{"formula": "ScAlN₂", "sg": "P4/nmm, No. 129", "case": "+1.6% biaxial strain parallel to (001)", "xc": "RPBE", "volume per atom [Å³ per atom]": 10.6}
{"formula": "MgZnTe₂", "sg": "P3m1, No. 156", "xc": "GGA-PBEsol", "volume per atom [Å³ per atom]": 30.6}
{"formula": "WC-type NbN", "sg": "P-6m2, No. 187", "xc": "GGA-PBE", "volume per atom [Å³ per atom]": 11.0, "measured": "volume = 10.44 Å³/atom (diffraction)"}
{"formula": "BaMg₂Sb₂", "sg": "P-3m1, No. 164", "xc": "DFT-LDA", "volume per atom [Å³ per atom]": 30.6, "measured": "volume = 31.92 Å³/atom (diffraction)"}
{"formula": "NaSnN", "sg": "P6₃mc, No. 186", "xc": "PET-OMAD-S (machine-learned potential)", "volume per atom [Å³ per atom]": 17.4, "measured": "volume = 17.44 Å³/atom (220 K, diffraction)"}
{"formula": "Cu", "case": "at 4.5 GPa", "xc": "GGA-PBE", "volume per atom [Å³ per atom]": 11.6, "measured": "Cu (Fm-3m) at ambient pressure: volume = 11.79 Å³/atom (293 K, diffraction)"}
{"formula": "ZrRuSi", "sg": "F-43m", "xc": "r²SCAN", "volume per atom [Å³ per atom]": 18.3, "measured": "ZrRuSi (P-62m): volume = 15.78 Å³/atom (diffraction)"}
{"formula": "SnSiO4", "sg": "Cmmm", "xc": "GGA-PBEsol", "volume per atom [Å³ per atom]": 9.9}